[HSE06 hybrid DFT] Cs3AlH4I2 (C2): computed smallest direct gap = 5.21 eV
[r2SCAN+rVV10] LaYS3 (Pnma): computed smallest direct gap = 1.14 eV [expt.: LaYS3 (P21/m): band gap 2.0 eV (at an unstated temperature)]
[r2SCANh] trigonal Y₂O₂Se (P3̄m1): computed smallest direct gap = 3.46 eV, calculated density = 5.56 g/cm3
[r2SCAN+D4] C2H5OCl (P21): computed smallest direct gap = 3.40 eV
[HSE06 hybrid DFT] monoclinic Bi₃SbF₁₂ (Pm): computed smallest direct gap = 6.06 eV
[r2SCAN+U] orthorhombic LiFe₅O₈ (Imma): computed smallest direct gap = 1.89 eV
[HSE06 hybrid DFT] orthorhombic Tl₃OI (Pnma): computed smallest direct gap = 1.76 eV
[r2SCAN+rVV10] trigonal ThNI (P3̄m1): computed smallest direct gap = 2.19 eV